Relaxed structures from a DFT study of Ba on Al's site in AlSb (F-43m)

They can include metastable forms and reference structures, such as a clean host or a free molecule. Learned potentials proposed many of the starting structures, and made any amorphous part.

A periodic cell (Al26BaSb27, charge +1), relaxed in r2SCAN+rVV10:
54
Lattice="9.2372 0 -9.2372 0 9.2372 -9.2372 9.2372 9.2372 0" pbc="T T T"
Sb 10.601 10.6 -17.11
Sb 13.733 13.695 -16.957
Sb 16.222 16.681 -16.244
Al 12.25 9.339 -15.463
Al 15.366 12.296 -15.379
Al 9.137 6.157 -15.178
Sb 10.749 13.704 -13.971
Sb 13.845 10.738 -13.863
Sb 13.857 16.758 -13.876
Sb 10.757 7.782 -13.845
Sb 7.709 10.913 -13.75
Sb 16.944 13.698 -13.75
Al 6.221 6.067 -12.253
Al 12.286 6.223 -12.303
Al 9.212 9.27 -12.279
Al 15.441 9.335 -12.267
Al 12.327 12.298 -12.348
Al 9.233 2.964 -12.194
Sb 11.449 16.704 -11.471
Sb 10.779 4.621 -10.796
Sb 7.706 7.692 -10.768
Sb 13.83 7.776 -10.771
Sb 10.748 10.845 -10.767
Sb 4.73 10.911 -10.764
Sb 13.948 13.707 -10.773
Sb 7.751 14.081 -10.723
Sb 17.081 10.608 -10.622
Al 6.271 2.977 -9.25
Al 3.287 6.166 -9.338
Al 6.2 9.27 -9.256
Al 12.177 2.964 -9.248
Al 9.229 6.12 -9.242
Al 15.164 6.144 -9.159
Al 12.263 9.268 -9.233
Al 9.231 12.406 -9.239
Ba 9.211 17.115 -9.245
Sb 10.706 14.095 -7.766
Sb 7.675 4.621 -7.694
Sb 10.755 7.694 -7.721
Sb 4.631 7.783 -7.715
Sb 7.713 10.843 -7.716
Sb 13.727 10.918 -7.734
Al 9.23 2.97 -6.296
Al 3.022 3.301 -6.213
Al 12.235 6.065 -6.237
Al 6.173 6.226 -6.185
Al 9.249 9.267 -6.204
Al 5.974 0.38 -5.999
Sb 10.756 10.909 -4.738
Sb 4.608 4.74 -4.63
Sb 7.702 7.78 -4.64
Al 3.274 0.362 -3.28
Al 9.319 6.156 -3.302
Al 6.193 3.301 -3.045

A periodic cell (Al26BaSb27, atomic moments summing to 0.5 μB), relaxed in r2SCAN+rVV10:
54
Lattice="9.2372 0 -9.2372 0 9.2372 -9.2372 9.2372 9.2372 0" pbc="T T T"
Sb 10.623 10.613 -17.092
Sb 13.727 13.747 -16.926
Sb 16.284 16.51 -16.282
Al 12.269 9.345 -15.444
Al 15.378 12.335 -15.37
Al 9.203 6.116 -15.211
Sb 10.784 13.749 -13.985
Sb 13.858 10.766 -13.852
Sb 13.848 17.013 -13.863
Sb 10.773 7.771 -13.847
Sb 7.729 10.897 -13.809
Sb 16.928 13.768 -13.734
Al 6.154 6.187 -12.32
Al 12.304 6.224 -12.294
Al 9.222 9.282 -12.298
Al 15.45 9.347 -12.26
Al 12.339 12.335 -12.335
Al 9.206 3.025 -12.193
Sb 11.425 16.514 -11.424
Sb 10.782 4.648 -10.773
Sb 7.698 7.724 -10.777
Sb 13.86 7.768 -10.761
Sb 10.777 10.832 -10.774
Sb 13.976 13.767 -10.785
Sb 4.668 10.897 -10.742
Sb 7.731 13.985 -10.743
Sb 17.083 10.65 -10.626
Al 6.28 3.027 -9.268
Al 3.263 6.116 -9.271
Ba 9.21 17.177 -9.261
Al 12.185 3.003 -9.205
Al 15.208 6.093 -9.195
Al 9.238 6.176 -9.236
Al 6.179 9.282 -9.25
Al 12.304 9.283 -9.218
Al 9.243 12.365 -9.232
Sb 7.702 4.648 -7.692
Sb 10.777 7.726 -7.698
Sb 4.63 7.771 -7.7
Sb 7.704 10.832 -7.694
Sb 13.806 10.911 -7.733
Sb 10.744 14.002 -7.731
Al 9.271 3.001 -6.29
Al 3.064 3.226 -6.173
Al 6.183 6.224 -6.169
Al 12.313 6.174 -6.161
Al 9.26 9.282 -6.169
Al 6.09 0.264 -6.1
Sb 10.744 10.911 -4.666
Sb 4.623 4.721 -4.615
Sb 7.715 7.769 -4.613
Al 9.28 6.095 -3.265
Al 3.139 0.265 -3.146
Al 6.173 3.21 -3.063

A periodic cell (Al26BaSb27, charge -1), relaxed in r2SCAN+rVV10 with forces of up to 0.13 eV/Å left:
54
Lattice="9.2372 0 -9.2372 0 9.2372 -9.2372 9.2372 9.2372 0" pbc="T T T"
Al 15.204 15.176 -18.441
Sb 10.587 10.617 -17.067
Sb 13.672 13.664 -16.901
Sb 16.07 16.072 -16.052
Al 12.273 9.328 -15.462
Al 9.297 12.287 -15.479
Al 15.396 12.305 -15.353
Al 12.33 15.414 -15.37
Sb 10.798 7.736 -13.867
Sb 7.729 10.84 -13.869
Sb 10.783 13.826 -13.91
Sb 13.845 10.753 -13.849
Sb 13.809 17.053 -13.827
Sb 16.973 13.754 -13.739
Al 6.166 6.204 -12.367
Al 9.372 15.439 -12.368
Al 12.366 6.226 -12.302
Al 9.248 9.271 -12.331
Al 15.472 9.365 -12.27
Al 12.352 12.353 -12.331
Al 9.289 3.065 -12.228
Sb 11.049 16.916 -10.972
Sb 10.83 4.678 -10.763
Sb 7.711 7.731 -10.796
Sb 10.806 10.807 -10.789
Sb 4.674 10.88 -10.767
Sb 7.772 13.944 -10.774
Sb 13.924 13.88 -10.811
Sb 13.938 7.745 -10.734
Sb 17.021 10.837 -10.698
Al 6.221 3.147 -9.288
Al 3.198 6.212 -9.314
Al 6.192 9.288 -9.254
Al 12.167 2.945 -9.224
Al 9.26 6.204 -9.241
Al 12.351 9.281 -9.224
Al 9.279 12.352 -9.238
Ba 8.612 17.419 -9.064
Sb 10.824 13.966 -7.769
Sb 7.727 4.677 -7.688
Sb 10.809 7.738 -7.693
Sb 4.656 7.767 -7.701
Sb 7.731 10.824 -7.697
Sb 13.884 10.882 -7.739
Al 6.127 0.09 -6.152
Al 3.119 3.194 -6.188
Al 6.223 6.258 -6.154
Al 9.29 9.299 -6.151
Al 0.034 6.057 -6.042
Sb 4.668 4.711 -4.627
Sb 7.761 7.778 -4.582
Sb 10.813 10.896 -4.649
Al 3.14 0.168 -3.118
Al 6.209 3.169 -3.091

A periodic cell (Al26BaSb27, charge -1), relaxed in r2SCAN+rVV10 with forces of up to 0.18 eV/Å left:
54
Lattice="9.2372 0 -9.2372 0 9.2372 -9.2372 9.2372 9.2372 0" pbc="T T T"
Al 12.122 12.149 -18.443
Al 15.164 15.158 -18.444
Sb 10.512 10.561 -17.093
Sb 13.644 13.65 -16.899
Sb 16.078 16.104 -16.093
Al 12.242 9.335 -15.475
Al 15.399 12.32 -15.36
Al 12.327 15.42 -15.37
Sb 10.793 7.741 -13.865
Sb 7.714 10.844 -13.864
Sb 13.82 10.777 -13.875
Sb 10.772 13.831 -13.918
Sb 16.995 13.793 -13.788
Sb 13.812 17.05 -13.829
Al 6.184 6.211 -12.382
Al 9.385 15.441 -12.35
Al 9.305 3.122 -12.267
Al 12.361 6.235 -12.297
Al 9.241 9.277 -12.332
Al 15.45 9.415 -12.285
Al 12.341 12.366 -12.331
Sb 11.034 16.928 -10.912
Sb 7.709 7.738 -10.792
Sb 10.797 10.816 -10.791
Sb 16.976 10.957 -10.754
Sb 7.757 13.943 -10.771
Sb 13.913 13.909 -10.829
Sb 10.835 4.686 -10.747
Sb 13.934 7.766 -10.738
Sb 4.657 10.875 -10.749
Al 6.199 3.208 -9.277
Al 3.203 6.211 -9.294
Al 9.26 6.218 -9.234
Al 6.189 9.289 -9.243
Al 12.346 9.298 -9.223
Al 9.275 12.359 -9.233
Ba 8.435 17.472 -9.224
Sb 10.833 13.958 -7.764
Sb 7.728 4.702 -7.669
Sb 4.654 7.773 -7.683
Sb 10.809 7.753 -7.686
Sb 7.734 10.824 -7.689
Sb 13.888 10.897 -7.743
Al 6.117 0.096 -6.155
Al 9.287 3.038 -6.248
Al 3.123 3.193 -6.178
Al 0.038 6.109 -6.099
Al 6.226 6.277 -6.124
Al 9.296 9.311 -6.134
Sb 4.665 4.717 -4.615
Sb 10.831 10.892 -4.631
Sb 7.766 7.801 -4.55
Al 3.138 0.14 -3.095
Al 6.192 3.163 -3.078

A periodic cell (Al26BaSb27, charge -1), relaxed in r2SCAN+rVV10:
54
Lattice="9.2372 0 -9.2372 0 9.2372 -9.2372 9.2372 9.2372 0" pbc="T T T"
Sb 10.628 10.618 -17.085
Sb 13.714 13.785 -16.925
Sb 16.277 16.353 -16.253
Al 12.282 9.355 -15.433
Al 15.383 12.37 -15.378
Al 9.25 6.092 -15.24
Sb 10.787 13.789 -13.995
Sb 10.783 7.768 -13.853
Sb 13.861 10.803 -13.851
Sb 7.736 10.89 -13.851
Sb 13.837 17.191 -13.872
Sb 16.923 13.812 -13.73
Al 15.329 15.495 -12.382
Al 12.304 6.224 -12.289
Al 9.217 9.287 -12.316
Al 15.443 9.361 -12.267
Al 12.333 12.371 -12.329
Al 9.175 3.048 -12.197
Sb 11.444 16.367 -11.431
Sb 10.774 4.655 -10.768
Sb 7.681 7.734 -10.794
Sb 13.87 7.766 -10.765
Sb 10.782 10.826 -10.783
Sb 13.989 13.804 -10.788
Sb 7.707 13.928 -10.765
Sb 4.627 10.89 -10.736
Sb 17.084 10.655 -10.628
Al 6.281 3.045 -9.294
Al 6.161 9.286 -9.255
Ba 9.201 17.203 -9.264
Al 12.187 3.021 -9.182
Al 3.237 6.092 -9.231
Al 15.238 6.079 -9.222
Al 9.234 6.204 -9.24
Al 12.319 9.291 -9.216
Al 9.242 12.349 -9.232
Sb 7.709 4.655 -7.698
Sb 10.784 7.739 -7.691
Sb 4.624 7.764 -7.692
Sb 7.694 10.825 -7.69
Sb 13.848 10.907 -7.744
Sb 10.777 13.931 -7.702
Al 9.295 3.021 -6.286
Al 6.169 0.199 -6.184
Al 6.188 6.224 -6.168
Al 9.261 9.291 -6.154
Al 3.09 3.169 -6.146
Al 12.36 6.243 -6.115
Sb 4.624 4.714 -4.613
Sb 7.711 7.768 -4.602
Sb 10.73 10.909 -4.623
Al 9.249 6.079 -3.235
Al 3.054 0.203 -3.069
Al 6.154 3.159 -3.083

A periodic cell (Al63BaSb64, charge -1), relaxed in r2SCAN+rVV10:
128
Lattice="-12.3163 0 12.3163 0 12.3163 12.3163 -12.3163 12.3163 0" pbc="T T T"
Al -6.147 6.144 0.003
Al -6.152 3.088 3.069
Al -9.245 6.195 3.063
Al -3.177 0.021 3.159
Sb -4.62 4.634 4.615
Sb -7.697 7.717 4.614
Sb -10.779 10.777 4.601
Sb -13.853 13.867 4.601
Al -9.233 3.108 6.136
Al -3.087 3.077 6.149
Al -0.02 6.115 6.125
Al -12.338 12.301 6.142
Al -9.252 15.376 6.146
Al -6.221 0.036 6.205
Al -12.303 6.067 6.243
Al -6.159 6.174 6.157
Al -9.255 9.235 6.16
Al -6.188 12.29 6.151
Sb -7.696 4.636 7.698
Sb -10.78 7.684 7.709
Sb -4.613 7.717 7.7
Sb -13.874 10.764 7.688
Sb -7.708 10.757 7.716
Sb -10.796 13.84 7.691
Sb -16.948 13.871 7.701
Sb -13.877 16.934 7.706
Al -9.155 0.038 9.149
Al -12.313 3.091 9.234
Al -6.151 3.1 9.243
Al -3.069 6.194 9.249
Al -12.331 9.229 9.232
Al -15.409 12.314 9.225
Al -9.251 12.311 9.24
Al -12.326 15.39 9.233
Al -6.165 15.383 9.236
Al -9.239 18.461 9.228
Al -9.237 6.163 9.253
Al -6.139 9.246 9.263
Sb -10.771 4.614 10.785
Sb -13.869 7.689 10.773
Sb -7.697 7.697 10.787
Sb -16.949 10.775 10.765
Sb -10.789 10.767 10.779
Sb -4.575 10.795 10.793
Sb -7.701 13.84 10.783
Sb -20.014 13.878 10.771
Sb -13.87 13.853 10.774
Sb -10.79 16.935 10.776
Sb -16.93 16.953 10.776
Sb -13.82 20.068 10.776
Al -6.293 6.023 12.311
Al -12.332 6.143 12.316
Al -15.405 9.239 12.306
Al -9.246 9.231 12.325
Al -18.492 12.315 12.305
Al -12.326 12.316 12.314
Al -6.153 12.307 12.331
Al -21.658 15.291 12.342
Al -15.407 15.397 12.318
Al -9.24 15.397 12.312
Al -12.323 18.483 12.322
Al -15.579 21.362 12.35
Ba -12.955 23.759 12.488
Sb -23.215 13.729 13.772
Sb -4.605 13.879 13.83
Sb -10.769 20.059 13.814
Sb -13.863 4.607 13.865
Sb -16.941 7.706 13.856
Sb -10.792 7.689 13.856
Sb -20.031 10.785 13.851
Sb -13.869 10.778 13.854
Sb -7.699 10.765 13.866
Sb -16.95 13.853 13.851
Sb -10.784 13.86 13.851
Sb -20.116 16.829 13.861
Sb -13.869 16.941 13.859
Sb -7.709 16.944 13.857
Sb -17.111 19.832 13.872
Sb -14.712 22.25 14.705
Al -21.607 12.359 15.344
Al -24.59 15.344 15.337
Al -9.263 6.129 15.394
Al -15.39 6.17 15.389
Al -12.318 9.244 15.395
Al -18.476 9.261 15.386
Al -15.4 12.328 15.396
Al -9.236 12.324 15.393
Al -18.51 15.364 15.404
Al -12.319 15.405 15.394
Al -15.417 18.453 15.428
Al -18.482 21.54 15.422
Al -12.323 21.436 15.506
Sb -13.86 7.71 16.941
Sb -16.925 10.777 16.941
Sb -10.78 10.787 16.934
Sb -20.042 13.816 16.934
Sb -13.854 13.862 16.938
Sb -7.703 13.88 16.925
Sb -23.119 16.897 16.918
Sb -16.96 16.896 16.942
Sb -10.773 16.954 16.918
Sb -20.037 19.99 16.932
Sb -17.043 23.133 17.028
Sb -13.835 19.882 17.054
Al -15.415 21.544 18.45
Al -9.251 9.222 18.466
Al -15.372 9.264 18.497
Al -12.31 12.328 18.485
Al -15.417 15.369 18.489
Al -18.491 18.455 18.476
Sb -16.977 13.825 19.998
Sb -10.763 13.887 19.995
Sb -20.029 16.907 20.01
Sb -13.881 16.893 20.04
Sb -23.101 19.947 19.958
Sb -16.944 20.006 20
Sb -20.004 23.07 19.985
Sb -13.834 10.797 20.052
Al -15.411 18.468 21.547
Al -18.48 21.54 21.543
Al -24.522 21.554 21.506
Al -15.372 12.403 21.561
Sb -22.848 23.021 22.894
Sb -13.869 13.966 23.05
Sb -16.96 16.945 23.084
Sb -19.976 19.959 23.082
Al -15.397 15.429 24.582
Al -21.489 21.545 24.558

A periodic cell (Al63BaSb64, charge +1), relaxed in r2SCAN+rVV10:
128
Lattice="-12.3163 0 12.3163 0 12.3163 12.3163 -12.3163 12.3163 0" pbc="T T T"
Al -6.082 6.095 0.021
Al -6.198 3.152 3.094
Al -9.249 6.267 3.068
Al -3.248 0.245 3.245
Al -12.369 9.187 3.266
Sb -4.626 4.664 4.625
Sb -7.697 7.765 4.621
Sb -10.78 10.829 4.625
Sb -13.839 13.945 4.679
Al -9.222 3.15 6.12
Al -0.021 6.094 6.081
Al -6.155 0.059 6.154
Al -3.096 3.152 6.197
Al -12.295 6.089 6.239
Al -6.159 6.212 6.159
Al -15.386 9.218 6.198
Al -9.256 9.269 6.173
Al -12.334 12.334 6.182
Al -6.16 12.304 6.16
Sb -7.69 4.663 7.691
Sb -10.778 7.707 7.709
Sb -4.621 7.765 7.697
Sb -13.856 10.779 7.711
Sb -7.714 10.799 7.714
Sb -16.926 13.875 7.706
Sb -10.787 13.88 7.707
Sb -13.865 16.996 7.737
Al -9.065 0.237 9.066
Al -6.119 3.15 9.222
Al -9.249 6.163 9.249
Al -3.069 6.267 9.249
Al -18.437 9.222 9.247
Al -15.391 12.326 9.242
Al -12.329 15.421 9.243
Al -6.146 15.385 9.237
Al -9.225 18.445 9.224
Al -15.382 6.14 9.252
Al -12.319 9.236 9.253
Al -6.172 9.269 9.256
Al -9.253 12.34 9.25
Sb -10.775 4.599 10.776
Sb -13.849 7.688 10.785
Sb -7.709 7.707 10.778
Sb -16.921 10.78 10.777
Sb -10.782 10.787 10.781
Sb -4.626 10.831 10.779
Sb -19.954 13.942 10.793
Sb -13.856 13.872 10.779
Sb -7.711 13.88 10.785
Sb -16.895 16.994 10.769
Sb -10.788 16.961 10.786
Sb -13.82 20.144 10.815
Al -12.317 6.132 12.316
Al -6.238 6.089 12.295
Al -21.37 9.193 12.266
Al -15.38 9.238 12.315
Al -9.254 9.236 12.318
Al -18.452 12.333 12.299
Al -12.318 12.328 12.317
Al -6.185 12.335 12.332
Al -15.391 15.42 12.308
Al -9.246 15.422 12.327
Al -12.319 18.515 12.317
Ba -12.326 23.4 12.32
Al -3.268 9.188 12.368
Al -21.628 15.343 12.357
Sb -10.785 7.687 13.849
Sb -23.194 13.742 13.756
Sb -16.927 13.877 13.848
Sb -4.68 13.945 13.836
Sb -13.848 16.959 13.849
Sb -10.816 20.144 13.818
Sb -13.859 4.6 13.857
Sb -16.926 7.709 13.855
Sb -20.01 10.832 13.857
Sb -13.853 10.789 13.853
Sb -7.713 10.779 13.855
Sb -10.78 13.872 13.855
Sb -20.058 16.882 13.856
Sb -7.739 16.996 13.864
Sb -17.04 19.899 13.881
Sb -14.503 22.738 14.501
Al -24.592 15.346 15.32
Al -9.252 6.139 15.382
Al -15.384 6.166 15.384
Al -12.315 9.237 15.38
Al -6.199 9.218 15.385
Al -18.463 9.27 15.378
Al -15.385 12.339 15.384
Al -9.243 12.326 15.391
Al -21.593 12.404 15.36
Al -18.49 15.382 15.398
Al -12.307 15.419 15.392
Al -15.411 18.441 15.412
Sb -13.856 7.71 16.926
Sb -16.922 10.799 16.922
Sb -10.777 10.779 16.921
Sb -20.01 13.836 16.943
Sb -13.848 13.876 16.927
Sb -7.707 13.876 16.925
Sb -23.095 16.884 16.892
Sb -16.944 16.907 16.945
Sb -10.767 16.994 16.895
Sb -20.022 19.985 16.929
Sb -13.88 19.898 17.041
Sb -16.98 23.045 16.978
Al -9.247 9.221 18.437
Al -15.378 9.27 18.463
Al -12.299 12.333 18.452
Al -21.554 15.385 18.461
Al -15.397 15.381 18.49
Al -18.475 18.459 18.475
Sb -23.071 19.906 19.913
Sb -13.857 10.832 20.01
Sb -16.943 13.836 20.01
Sb -10.793 13.942 19.956
Sb -20.007 16.91 20.007
Sb -16.93 19.985 20.022
Sb -19.963 23.05 19.963
Sb -13.857 16.882 20.059
Al -12.266 9.193 21.37
Al -15.359 12.404 21.593
Al -12.357 15.344 21.629
Sb -22.457 22.744 22.458
Sb -16.894 16.886 23.094
Sb -19.914 19.905 23.07
Sb -13.755 13.742 23.195
Al -15.321 15.347 24.589

A periodic cell (Al63BaSb64, atomic moments summing to 0.5 μB), relaxed in r2SCAN+rVV10:
128
Lattice="-12.3163 0 12.3163 0 12.3163 12.3163 -12.3163 12.3163 0" pbc="T T T"
Al -6.083 6.087 0.005
Al -6.18 3.115 3.08
Al -9.243 6.219 3.07
Al -3.211 0.139 3.204
Al -12.347 9.157 3.232
Sb -4.62 4.638 4.617
Sb -7.695 7.73 4.62
Sb -10.775 10.803 4.614
Sb -13.841 13.906 4.64
Al -9.235 3.116 6.136
Al -0.009 6.084 6.077
Al -9.234 15.378 6.144
Al -6.161 0.041 6.155
Al -3.084 3.114 6.175
Al -12.309 6.086 6.232
Al -6.158 6.176 6.157
Al -9.254 9.247 6.165
Al -12.333 12.317 6.163
Al -6.158 12.29 6.157
Sb -7.697 4.638 7.695
Sb -10.784 7.696 7.706
Sb -4.621 7.728 7.694
Sb -13.866 10.774 7.701
Sb -7.709 10.776 7.71
Sb -16.933 13.875 7.698
Sb -10.787 13.862 7.696
Sb -13.86 16.966 7.714
Al -9.11 0.139 9.106
Al -6.14 3.114 9.232
Al -9.249 6.157 9.246
Al -3.073 6.215 9.242
Al -12.325 9.237 9.243
Al -15.4 12.325 9.232
Al -9.245 12.33 9.241
Al -12.322 15.408 9.235
Al -6.164 9.246 9.253
Sb -10.777 4.598 10.775
Sb -13.854 7.685 10.777
Sb -7.71 7.696 10.781
Sb -16.931 10.775 10.765
Sb -10.783 10.785 10.775
Sb -4.614 10.804 10.774
Sb -19.99 13.906 10.791
Sb -13.859 13.865 10.772
Sb -7.7 13.864 10.781
Sb -10.781 16.949 10.776
Sb -16.916 16.966 10.772
Sb -13.833 20.088 10.798
Al -12.318 6.135 12.313
Al -6.238 6.084 12.306
Al -21.399 9.159 12.284
Al -15.389 9.236 12.306
Al -9.25 9.238 12.317
Al -3.239 9.152 12.346
Al -18.468 12.317 12.299
Al -12.318 12.326 12.313
Al -6.168 12.319 12.328
Al -15.395 15.407 12.31
Al -9.239 15.409 12.318
Al -12.318 18.491 12.314
Ba -12.333 23.476 12.3
Al -21.617 15.348 12.356
Sb -16.925 7.696 13.847
Sb -10.783 7.687 13.847
Sb -13.856 10.782 13.847
Sb -23.167 13.77 13.781
Sb -16.935 13.862 13.844
Sb -4.646 13.909 13.836
Sb -10.801 20.089 13.829
Sb -13.856 4.598 13.853
Sb -20.017 10.803 13.857
Sb -7.709 10.776 13.857
Sb -10.778 13.868 13.852
Sb -20.059 16.883 13.862
Sb -13.855 16.949 13.852
Sb -7.718 16.968 13.857
Sb -17.041 19.904 13.869
Sb -14.478 22.627 14.474
Al -24.592 15.349 15.332
Al -9.243 6.15 15.389
Al -15.385 6.157 15.382
Al -18.466 9.247 15.378
Al -12.314 9.237 15.382
Al -6.173 9.236 15.398
Al -15.389 12.328 15.386
Al -9.238 12.327 15.393
Al -21.583 12.385 15.364
Al -18.488 15.377 15.397
Al -12.313 15.409 15.393
Al -15.41 18.452 15.408
Sb -13.851 7.696 16.922
Sb -16.921 10.776 16.922
Sb -10.774 10.776 16.923
Sb -20.005 13.829 16.944
Sb -13.848 13.863 16.931
Sb -7.704 13.876 16.928
Sb -23.085 16.884 16.888
Sb -16.943 16.908 16.939
Sb -10.773 16.968 16.912
Sb -20.016 20.002 16.932
Sb -13.87 19.907 17.034
Sb -16.995 23.096 16.987
Al -15.378 9.247 18.468
Al -9.235 9.235 18.458
Al -12.302 12.319 18.465
Al -15.401 15.378 18.484
Al -18.475 18.462 18.472
Al -15.404 21.551 18.481
Sb -23.079 19.903 19.907
Sb -13.856 10.804 20.018
Sb -16.944 13.829 20.003
Sb -10.795 13.908 19.987
Sb -20.008 16.909 20.004
Sb -16.938 20.005 20.011
Sb -19.962 23.096 19.954
Sb -13.867 16.886 20.052
Al -12.284 9.153 21.394
Al -18.463 15.379 21.546
Al -21.54 18.453 21.538
Al -18.468 21.551 21.544
Al -15.365 12.387 21.583
Al -12.359 15.355 21.609
Al -15.395 18.467 21.552
Sb -22.477 22.631 22.473
Sb -16.895 16.888 23.081
Sb -19.914 19.907 23.078
Sb -13.787 13.782 23.161
Al -15.339 15.356 24.588

A periodic cell (Al26BaSb27, charge -1), relaxed in r2SCAN+rVV10 with forces of up to 0.19 eV/Å left:
54
Lattice="9.2372 0 -9.2372 0 9.2372 -9.2372 9.2372 9.2372 0" pbc="T T T"
Al 12.244 12.243 -18.427
Al 15.418 15.407 -18.293
Sb 10.472 10.658 -17.247
Sb 13.807 13.812 -16.935
Sb 16.915 16.877 -16.657
Al 12.091 9.308 -15.625
Al 9.29 12.242 -15.471
Al 15.416 12.347 -15.392
Al 12.357 15.392 -15.355
Al 6.193 9.204 -15.223
Sb 13.627 10.836 -14.091
Sb 10.779 13.812 -13.904
Sb 17.031 13.853 -13.876
Sb 10.834 7.753 -13.834
Sb 7.747 10.834 -13.783
Sb 13.931 16.858 -13.777
Al 15.133 9.287 -12.587
Al 6.224 6.058 -12.253
Al 12.361 6.195 -12.284
Al 3.248 9.203 -12.273
Al 9.271 9.247 -12.277
Al 12.327 12.348 -12.299
Al 9.424 15.405 -12.289
Al 6.259 12.405 -12.217
Sb 16.159 11.541 -11.554
Sb 10.814 4.635 -10.768
Sb 7.726 7.692 -10.754
Sb 11.054 16.873 -10.785
Sb 13.918 7.729 -10.73
Sb 4.696 10.834 -10.727
Sb 10.815 10.794 -10.732
Sb 13.84 13.854 -10.679
Sb 7.797 13.973 -10.677
Al 6.143 3.07 -9.152
Al 9.264 6.153 -9.215
Al 6.204 9.246 -9.208
Al 12.356 9.26 -9.183
Al 9.308 12.354 -9.174
Al 3.155 6.147 -9.147
Sb 7.712 4.635 -7.663
Sb 10.812 7.693 -7.668
Sb 7.749 10.795 -7.666
Sb 4.649 7.755 -7.641
Sb 13.918 10.727 -7.582
Sb 10.858 13.865 -7.615
Al 3.155 3.075 -6.078
Al 0.084 6.152 -6.088
Al 6.198 6.194 -6.114
Al 9.296 9.26 -6.124
Sb 4.686 4.65 -4.554
Sb 7.753 7.728 -4.558
Sb 10.89 10.722 -4.552
Al 0.083 3.07 -3.097
Ba 8.279 8.986 -0.959

A periodic cell (Al26BaSb27, charge +1), relaxed in r2SCAN+rVV10 with forces of up to 0.11 eV/Å left:
54
Lattice="9.2372 0 -9.2372 0 9.2372 -9.2372 9.2372 9.2372 0" pbc="T T T"
Ba 9.384 9.156 -17.162
Sb 13.77 13.76 -16.722
Sb 16.251 16.21 -16.733
Sb 11.56 11.526 -16.543
Sb 7.745 10.692 -14.128
Sb 10.711 7.736 -14.018
Sb 16.947 13.753 -13.681
Sb 10.741 13.953 -13.673
Sb 13.786 16.926 -13.743
Sb 14 10.766 -13.621
Al 9.203 9.246 -12.398
Al 6.137 6.136 -12.27
Al 12.326 12.334 -12.264
Al 9.217 15.5 -12.173
Al 15.554 9.242 -12.111
Sb 10.739 4.711 -10.885
Sb 13.731 7.69 -10.874
Sb 4.706 10.734 -10.944
Sb 7.651 13.723 -10.912
Sb 7.695 7.728 -10.812
Sb 10.726 10.762 -10.825
Sb 13.863 13.853 -10.716
Sb 10.705 17.044 -10.644
Sb 17.102 10.668 -10.509
Al 9.225 6.195 -9.256
Al 12.238 9.21 -9.266
Al 6.16 9.257 -9.256
Al 9.182 12.279 -9.265
Al 15.426 12.269 -9.27
Al 12.278 15.425 -9.29
Sb 13.8 10.757 -7.772
Sb 10.728 13.848 -7.771
Sb 7.682 4.654 -7.736
Sb 4.609 7.72 -7.73
Sb 10.744 7.697 -7.679
Sb 7.688 10.759 -7.682
Al 6.169 6.204 -6.177
Al 15.198 9.111 -6.215
Al 12.255 12.289 -6.226
Al 9.324 3.304 -6.146
Al 12.225 6.207 -6.055
Al 9.215 9.226 -6.117
Al 9.131 15.189 -6.125
Al 3.324 9.322 -6.049
Al 6.223 12.24 -6.037
Sb 4.59 4.609 -4.744
Sb 7.683 7.702 -4.569
Sb 10.762 10.779 -4.614
Al 6.176 3.006 -3.333
Al 3.029 6.167 -3.26
Al 12.206 9.198 -3.035
Al 9.219 12.17 -2.95
Al 3.198 3.173 -0.366
Al 5.909 5.913 -0.335
